{"formula": "In4ScAlAs5N", "sg": "P3m1", "xc": "GGA-PBEsol", "volume [Å^3/atom]": 25}
{"formula": "cubic LaAlO3", "sg": "Pm-3m", "case": "-1.5% uniaxial strain along [110]", "experiment": "unstrained LaAlO3 (Pm-3m): volume 11.11 Å³/atom (diffraction)", "xc": "PBE+D3(BJ)", "volume [Å^3/atom]": 11}
{"formula": "SnZnO2", "sg": "P4mm, No. 99", "xc": "PBE+D3(BJ)", "volume [Å^3/atom]": 16}
{"formula": "rock salt AlP", "sg": "Fm-3m, No. 225", "xc": "PET-OMAD-S (machine-learned potential)", "volume [Å^3/atom]": 16}